DFT results

- trigonal Li2BaMg(PO4)2 (space group P-3, no. 147): r2SCAN meta-GGA volume per atom 11 Å³/atom
- monoclinic Cs2Mo3O10 (space group C2/c, no. 15): r2SCAN meta-GGA volume per atom 20 Å³/atom
- monoclinic Ag2CO3 (space group P2_1/m, no. 11): r2SCAN+rVV10 volume per atom 12 Å³/atom [experimental value: volume 12.57 Å³/atom (diffraction)]
- hexagonal V2PtC (space group P6_3/mmc, no. 194): r2SCAN meta-GGA volume per atom 12 Å³/atom
- orthorhombic La2TiO5 (space group Cmcm, no. 63): HSE06 hybrid DFT volume per atom 16 Å³/atom [experimental value: La2TiO5 (Pnma): volume 15.46 Å³/atom (293 K, diffraction)]
- monoclinic RbO3 (space group P2_1/c, no. 14): r2SCAN meta-GGA volume per atom 18 Å³/atom
- tetragonal Ba11(CN2)2N6 (space group P4_2nm, no. 102): DFT (PBEsol) volume per atom 23 Å³/atom
- Sc2Si (space group Pnma): DFT (PBEsol) volume per atom 19 Å³/atom
- orthorhombic RbNbB2O6 (space group Pmn2_1, no. 31): r2SCAN+rVV10 volume per atom 14 Å³/atom [experimental value: RbNbB2O6 (Pc): volume 13.71 Å³/atom (diffraction)]
- Y3InO6 (space group Ia-3): r2SCAN0 volume per atom 14 Å³/atom
- tetragonal MgCdSi2As4 (space group I-4, no. 82): r2SCAN+rVV10 volume per atom 23 Å³/atom
- Cd4ZnO5 (space group R-3m): HSE06 hybrid DFT volume per atom 12 Å³/atom
- cubic Ca3PN (space group Pm-3m, no. 221): r2SCAN meta-GGA volume per atom 21 Å³/atom [experimental value: volume 21.16 Å³/atom (diffraction)]
- orthorhombic NbV3O8 (space group Amm2, no. 38): HSE06 hybrid DFT volume per atom 10 Å³/atom
- Cu2ZnSiSe3S (space group Cm): r2SCAN+rVV10 volume per atom 20 Å³/atom
- trigonal K2SnP2S6 (space group P-3, no. 147): r2SCAN+rVV10 volume per atom 24 Å³/atom
- hexagonal Nb5N6 (space group P6_3/mcm, no. 193): r2SCAN meta-GGA volume per atom 11 Å³/atom [experimental value: volume 11.02 Å³/atom (diffraction)]
- orthorhombic SrNb2O6 (space group Pnma, no. 62): r2SCANh volume per atom 13 Å³/atom [experimental value: SrNb2O6 (P21/c): volume 13.18 Å³/atom (diffraction)]
- monoclinic Nb2O3 (space group C2/c, no. 15): r2SCAN meta-GGA volume per atom 11 Å³/atom
- hexagonal HfNbInC (space group P-6m2, no. 187): r2SCAN meta-GGA volume per atom 17 Å³/atom
- orthorhombic Sr3AlSb3 (space group Cmce, no. 64): r2SCAN+rVV10 volume per atom 34 Å³/atom
- tetragonal Mg2ZrIn3 (space group P4/mmm, no. 123): r2SCAN meta-GGA volume per atom 22 Å³/atom
- Pt5Ag (space group P4/mmm): r2SCAN meta-GGA volume per atom 16 Å³/atom
- orthorhombic TlCuHfSe3 (space group Cmcm, no. 63): r2SCAN meta-GGA volume per atom 24 Å³/atom